DFT results

At the an optimally tuned hybrid (PBE-based) level, KMgBi (P4/nmm) shows an optimally tuned short-range exact-exchange fraction of 34.9 % and a position variance ⟨r²⟩ − ⟨r⟩² of the tuning Wannier function of 3.85 Å².

At the DFT-PBE level, KF·2H2O (Pmc2_1) shows a net magnetization of 0.00 μ_B/atom.

At the r2SCAN+rVV10 level, NaOH·3H2O (Cmc2_1) shows a cell volume per atom of 7.4 Å^3/atom.

According to DFT (r2SCAN), KSbP2S6 (P21) has a cell volume per atom of 25.7 Å^3/atom. When it is measured, the volume is 24.63 Å³/atom (293 K, diffraction).

According to DFT (r2SCAN), Sr2InTaO6 (R32) has a formation energy per atom of -2.94 eV atom⁻¹.

According to DFT (r2SCAN), LaNi4Sb12 (Im-3) has a shear modulus G of 28 GPa and an elastic modulus of 74 GPa.

According to DFT-PBE, TbPt2Ge (Pnma) has a formation energy per atom of -1.02 eV atom⁻¹.

At the DFT (r2SCAN) level, MgCrB4 (P6/mmm) shows a bulk modulus of 175 GPa.